DFT results

PBE run on Ba2ZrSnO6 [P4/mmm, No. 123] (remark: without LO-TO splitting) finished: ω_max(Γ) = 672 cm⁻¹
PBE run on Ba2SrTi3O9 [Pmm2, No. 25], uniaxial ε_[010] = +2%, ε⊥ = 0 (remark: without LO-TO splitting) finished: ω_max(Γ) = 662 cm⁻¹
PBE+D3(BJ) run on BiSbSe2Te [R3m, No. 160], biaxial ε∥ = +2.4%, (0001) plane (remark: without LO-TO splitting) finished: ω_max(Γ) = 171 cm⁻¹ [measured: unstrained BiSbSe2Te (R3m): highest zone-centre phonon 186.6 cm⁻¹ (5 K, polarised Raman scattering)]
PET-MAD-S 1.6+D3(BJ) (machine-learned potential) run on Na2TaBiO6 [Fm-3m, No. 225], at a pressure of 12 GPa (remark: without LO-TO splitting) finished: ω_max(Γ) = 1002 cm⁻¹
EAM (force field) run on Co3NiFe4 [Im-3m, No. 229] (remark: without LO-TO splitting) finished: ω_max(Γ) = 319 cm⁻¹
PBEsol run on LuGaPAs [Pmm2, No. 25], biaxial ε∥ = -0.8%, (010) plane (remark: without LO-TO splitting) finished: ω_max(Γ) = 315 cm⁻¹
SevenNet-l3i5 (machine-learned potential) run on ScBi2AlO6 [R3, No. 146] (remark: without LO-TO splitting) finished: ω_max(Γ) = 670 cm⁻¹
PBE run on MoPb2 [P6222] (remark: without LO-TO splitting) finished: ω_max(Γ) = 147 cm⁻¹